First-principles data

Task: estimate the DFT-r2SCAN result for MoPt12In3 [P4/mmm].
Answer: net magnetization 0.0 μB per atom

Q: What does r2SCAN+U give for Cu₂Mn(AsO₄)₂ [P1̄]?
A: The net magnetization is 0.0 μB per atom.

Q: What does r2SCAN+rVV10 give for KAuPaTe₃ [Cmcm]?
A: The net magnetization is 0.0 μB per atom.

Q: What does DFT-r2SCAN give for GdNi₅ [P6/mmm]?
A: The net magnetization is 0.9 μB per atom.
As measured, it has a saturation moment per atom of 1.033 μB.